Simulation summary

crystal  symmetry  lab value  functional  result
Co3Pt2Pd5  P4/mmm  -  EAM (force field)  elastic constant C44 94.27 GPa; Poisson's ratio (Hill) 0.366; isotropic aggregate V_P 4.879 km/s; v_t (polycrystal) 2.244 km/s; Θ_D (elastic) 313.9 K
CoNi4  I4/m, tetragonal  -  MEAM (force field)  elastic constant C44 127.2 GPa; Poisson's ratio (Hill) 0.294; isotropic aggregate V_P 5.977 km/s; v_t (polycrystal) 3.227 km/s; Θ_D (elastic) 482.5 K
AlB4P3As2  R3m  -  PET-MAD-S 1.6 (machine-learned potential)  elastic constant C44 88.17 GPa; Poisson's ratio (Hill) 0.176; empirical-model Hv 15.22 GPa; isotropic aggregate V_P 8.317 km/s; v_t (polycrystal) 5.215 km/s; Θ_D (elastic) 709.0 K
Rb3Na3Cd6AsP5  P31m, trigonal  -  PET-OMat-S (machine-learned potential)  elastic constant C44 13.14 GPa; Poisson's ratio (Hill) 0.232; isotropic aggregate V_P 3.639 km/s; v_t (polycrystal) 2.150 km/s; Θ_D (elastic) 234.9 K
Na2SrO2  P-3m1, trigonal  -  MACE-MPA-0 (machine-learned potential)  elastic constant C44 46.56 GPa; Poisson's ratio (Hill) 0.238; isotropic aggregate V_P 5.856 km/s; v_t (polycrystal) 3.434 km/s; Θ_D (elastic) 452.6 K
MgScInSiO6  R3, rhombohedral  -  MACE-MPA-0 (machine-learned potential)  elastic constant C44 81.55 GPa; Poisson's ratio (Hill) 0.255; isotropic aggregate V_P 7.426 km/s; v_t (polycrystal) 4.257 km/s; Θ_D (elastic) 641.9 K
MgNi4Ga3  R-3m, rhombohedral  -  PET-OMat-S (machine-learned potential)  elastic constant C44 35.16 GPa; Poisson's ratio (Hill) 0.350; isotropic aggregate V_P 4.994 km/s; v_t (polycrystal) 2.399 km/s; Θ_D (elastic) 344.4 K
HfPd5Al4  P4/mmm, tetragonal  -  PET-OMat-S (machine-learned potential)  elastic constant C44 74.58 GPa; Poisson's ratio (Hill) 0.368; isotropic aggregate V_P 4.766 km/s; v_t (polycrystal) 2.181 km/s; Θ_D (elastic) 295.2 K
ordered In0.5Ga0.5Sb  P-4m2, tetragonal  -  DFT-PBEsol  elastic constant C44 16.99 GPa
CsInZnF6  P312, trigonal  -  PET-MAD-S 1.6+D3(BJ) (machine-learned potential)  elastic constant C44 13.33 GPa; Poisson's ratio (Hill) 0.346; isotropic aggregate V_P 3.555 km/s; v_t (polycrystal) 1.726 km/s; Θ_D (elastic) 217.0 K
Sb2S2Se  R-3m, rhombohedral  -  PET-OMat-S+D3(BJ) (machine-learned potential)  elastic constant C44 19.44 GPa; Poisson's ratio (Hill) 0.301
Ba2Fe2OSe2F2  I4/mmm, tetragonal  -  CHGNet 0.3.0 (machine-learned potential)  elastic constant C44 19.83 GPa; Poisson's ratio (Hill) 0.348; isotropic aggregate V_P 3.655 km/s; v_t (polycrystal) 1.764 km/s; Θ_D (elastic) 217.2 K
Co4Ag3  R-3m  -  SevenNet-l3i5 (machine-learned potential)  elastic constant C44 43.86 GPa; Poisson's ratio (Hill) 0.354; isotropic aggregate V_P 4.825 km/s; v_t (polycrystal) 2.296 km/s; Θ_D (elastic) 318.9 K
Li8Ge  I4/mmm, tetragonal  -  PET-OMat-S (machine-learned potential)  elastic constant C44 11.01 GPa; Poisson's ratio (Hill) 0.344; isotropic aggregate V_P 4.577 km/s; v_t (polycrystal) 2.232 km/s; Θ_D (elastic) 287.9 K
LaPdAs  I4_1md, tetragonal  -  BEEF-vdW  elastic constant C44 25.33 GPa; Poisson's ratio (Hill) 0.345; isotropic aggregate V_P 4.116 km/s; v_t (polycrystal) 2.001 km/s; Θ_D (elastic) 234.2 K
CaIr2In9  P6/mmm  -  MACE-MPA-0 (machine-learned potential)  elastic constant C44 22.77 GPa; Poisson's ratio (Hill) 0.366; isotropic aggregate V_P 3.054 km/s; v_t (polycrystal) 1.403 km/s; Θ_D (elastic) 162.0 K
hexagonal WC  -  C44 328 GPa (single crystal, ultrasonic pulse-echo), Poisson's ratio 0.22 (hexagonal), longitudinal speed of sound 6.89 km/s (ultrasonic), transverse speed of sound 4.4 km/s (ceramic, 98.5% dense, sound velocity measurement), Debye temperature 493 K (hexagonal, calorimetric, computed per mole of metal atoms, not per mole of all atoms, low-temperature specific heat)  MACE-MPA-0 (machine-learned potential)  elastic constant C44 231.2 GPa; Poisson's ratio (Hill) 0.280; isotropic aggregate V_P 7.260 km/s; v_t (polycrystal) 4.013 km/s; Θ_D (elastic) 613.2 K
ordered CaMg0.5Hg0.5Bi2  I-4m2, tetragonal  -  MACE-MPA-0 (machine-learned potential)  elastic constant C44 7.41 GPa; Poisson's ratio (Hill) 0.351; isotropic aggregate V_P 2.524 km/s; v_t (polycrystal) 1.209 km/s; Θ_D (elastic) 130.1 K
KNaMnCl6  P312  -  DFT-PBEsol  elastic constant C44 6.38 GPa; highest spin magnetic moment among all atomic sites 2.766 μB; Poisson's ratio (Hill) 0.340; isotropic aggregate V_P 2.924 km/s; v_t (polycrystal) 1.439 km/s; Θ_D (elastic) 158.7 K
ordered PbS0.25Se0.75  R-3m, rhombohedral  -  PET-MAD-S 1.6 (machine-learned potential)  elastic constant C44 37.60 GPa; Poisson's ratio (Hill) 0.295; isotropic aggregate V_P 3.198 km/s; v_t (polycrystal) 1.723 km/s; Θ_D (elastic) 186.7 K
B6P2AsSb3  P3m1, trigonal  -  SevenNet-l3i5 (machine-learned potential)  elastic constant C44 60.53 GPa; Poisson's ratio (Hill) 0.269; empirical-model Hv 9.957 GPa; isotropic aggregate V_P 6.330 km/s; v_t (polycrystal) 3.556 km/s; Θ_D (elastic) 477.2 K
ordered Hf0.8Zr0.2Mn  P4/mmm, tetragonal  -  PET-OMat-S (machine-learned potential)  elastic constant C44 41.00 GPa; Poisson's ratio (Hill) 0.332; isotropic aggregate V_P 4.222 km/s; v_t (polycrystal) 2.119 km/s; Θ_D (elastic) 280.8 K
LiMgNiPb  F-43m  -  DFT-PBEsol  elastic constant C44 58.65 GPa; Poisson's ratio (Hill) 0.257; isotropic aggregate V_P 3.988 km/s; v_t (polycrystal) 2.281 km/s; Θ_D (elastic) 298.7 K
Ga4Al2As3Sb3  P3m1, trigonal  -  DFT-PBEsol  elastic constant C44 29.85 GPa; Poisson's ratio (Hill) 0.265; empirical-model Hv 4.966 GPa; isotropic aggregate V_P 4.560 km/s; v_t (polycrystal) 2.577 km/s; Θ_D (elastic) 288.8 K
Au2Zn3Ga3  R32, rhombohedral  -  PET-OMAD-S (machine-learned potential)  elastic constant C44 33.99 GPa; Poisson's ratio (Hill) 0.348; isotropic aggregate V_P 3.659 km/s; v_t (polycrystal) 1.765 km/s; Θ_D (elastic) 235.9 K
Hf10Ga6N  P-31m  -  PET-MAD-S 1.6 (machine-learned potential)  elastic constant C44 73.09 GPa; Poisson's ratio (Hill) 0.228; isotropic aggregate V_P 4.243 km/s; v_t (polycrystal) 2.518 km/s; Θ_D (elastic) 315.4 K
AlB4N3P2  R3m, rhombohedral  -  PET-MAD-S 1.6 (machine-learned potential)  elastic constant C44 152.2 GPa; Poisson's ratio (Hill) 0.232; empirical-model Hv 21.58 GPa; isotropic aggregate V_P 11.35 km/s; v_t (polycrystal) 6.703 km/s; Θ_D (elastic) 1059 K
Si3Ge2Sn  I-4m2, tetragonal  -  SevenNet-0 (machine-learned potential)  elastic constant C44 20.68 GPa; Poisson's ratio (Hill) 0.337; empirical-model Hv 3.406 GPa; isotropic aggregate V_P 4.733 km/s; v_t (polycrystal) 2.346 km/s; Θ_D (elastic) 273.6 K
ordered MnHgSe0.5Te1.5  P3m1, trigonal  -  MACE-MPA-0 (machine-learned potential)  elastic constant C44 11.40 GPa; Poisson's ratio (Hill) 0.355; isotropic aggregate V_P 3.065 km/s; v_t (polycrystal) 1.453 km/s; Θ_D (elastic) 150.6 K
Co3GaVSe8  R3m, rhombohedral  -  PET-OMat-S (machine-learned potential)  elastic constant C44 24.95 GPa; Poisson's ratio (Hill) 0.264; isotropic aggregate V_P 4.193 km/s; v_t (polycrystal) 2.373 km/s; Θ_D (elastic) 291.6 K
Ti7As  I4/mmm, tetragonal  -  PET-MAD-S 1.6 (machine-learned potential)  elastic constant C44 60.67 GPa; Poisson's ratio (Hill) 0.368
KLaSSe  R3m, rhombohedral  -  MACE-MPA-0 (machine-learned potential)  elastic constant C44 16.36 GPa; Poisson's ratio (Hill) 0.246; isotropic aggregate V_P 3.868 km/s; v_t (polycrystal) 2.244 km/s; Θ_D (elastic) 235.5 K